Within GGA-PBE, NaCl-type ZnS is found to have an atomic volume of 17 A^3/atom. When ZnS (P63mc) is measured, the volume is 19.81 Å³/atom (diffraction).

Within r²SCAN, Ba2 Fe4 S3 Se3 (Amm2) (remark: doubtful) is found to have a density of states within about 0.4 eV of the Fermi energy of 0.536 states/eV per atom.